Simulation summary

Crystal & Space group & Theory & V/N [Å³ per atom] & experimental value \\
\hline
rocksalt NaCl & - & r2SCAN & 22.0 & volume 22.42 Å³/atom (295 K, diffraction) \\
marcasite FeS2 & Pnnm & r²SCAN+rVV10 & 13.4 & volume 13.61 Å³/atom (diffraction) \\
D03 LaMg$_3$ & - & r2SCAN & 26.4 & volume 26.16 Å³/atom (diffraction) \\
orthorhombic UAl$_2$Si$_2$ & Cmmm, orthorhombic & r2SCAN & 17.6 & - \\